Simulation summary

| compound | symmetry | case | method | calculated band gap Eg [eV] | experiment |
|---|---|---|---|---|---|
| tetragonal PbTiO3 | #99 | under uniaxial strain of +1.6% in the [110] direction, other dimensions fixed | HSEsol | 2.86 | - |
| cubic perovskite BaRuO3 | - | at p = 2 GPa | HSEsol | 0.00 | - |
| cadmium zinc sulfide Cd2ZnS3 | #44 | at p = 1.5 GPa | HSE06@PBE | 2.24 | - |
| Al3As2Sb | #119 | ε_[001] = +0.75%, uniaxial | HSE06@PBE | 1.79 | - |
| ordered In0.75Al0.25N | #8 | under biaxial strain of +0.75% in the (001) plane | r²SCAN | 0.73 | - |
| InAlAsSb | #160 | - | PBE+D3(BJ) | 0.16 | - |
| BiSbTe3 | - | sheet | AM05 | 0.81 | - |
| SrHgPBr | #25 | ε_[010] = +1%, uniaxial | HSE06@PBE | 0.96 | - |
| tetragonal perovskite BaTiO3 | - | under biaxial strain of -2% in the (001) plane | PBE | 1.86 | BaTiO3 (P4mm): band gap 3.1 eV (undoped, approximate) |
| K3NaLi4S4 | P-43m | - | LDA | 2.89 | - |
| niobium oxide Nb2O5 | #59 | - | HSE06@PBE | 4.22 | Nb2O5 (amorphous): band gap 3.4 eV |
| Bi2InSbTe6 | - | two-dimensional structure, biaxially strained in plane by +1% | HSE03 | 0.70 | - |
| wurtzite BP | #186 | ε_[11-20] = -3%, uniaxial | HSE06 | 1.36 | unstrained BP (zincblende, F-43m): band gap 2.1 eV (300 K) |
| As2Te3 | C2/m | +0.8% uniaxial strain along [100] | HSE06@PBE | 0.53 | unstrained As2Te3 (C2/m): band gap 1.0 eV (298 K) |
| EuMg2Bi2 | P-3m1 | +0.8% biaxial strain in the (0001) plane | PBEsol | 0.00 | unstrained EuMg2Bi2 (P-3m1): band gap 0.3 eV (powder, thermal gap from Arrhenius fit of intrinsic resistivity) |
| potassium molybdenum fluoride K3MoF6 | #225 | at p = 15 GPa | HSE06@PBE | 3.37 | - |
| zirconium tungsten oxide ZrWO4 | #7 | - | PBEsol | 0.00 | - |
| CoAuRuAl intermetallic | #47 | at p = 9 GPa | LDA | 0.00 | - |
| Na4CuPdF8 | P-1 | -0.8% biaxial strain in the (100) plane | vdW-DF-cx | 0.20 | - |
| calcium zirconium tantalum oxide Ca2ZrTaO6 | #123 | - | r2SCAN+rVV10 | 0.00 | - |
| lead tin cadmium telluride Pb2SnCd2Te5 | #160 | - | B3LYP | 0.39 | - |
| ZnAl2SiO6 | #164 | at p = 3 GPa | HSE06@PBE | 2.71 | - |
| rhodochrosite (MnCO3) | R-3c | +2% biaxial strain in the (10-10) plane | r²SCAN | 3.48 | - |
| cadmium magnesium zinc telluride CdMgZn2Te4 | #25 | ε_[010] = +3%, uniaxial | PW91 | 0.98 | - |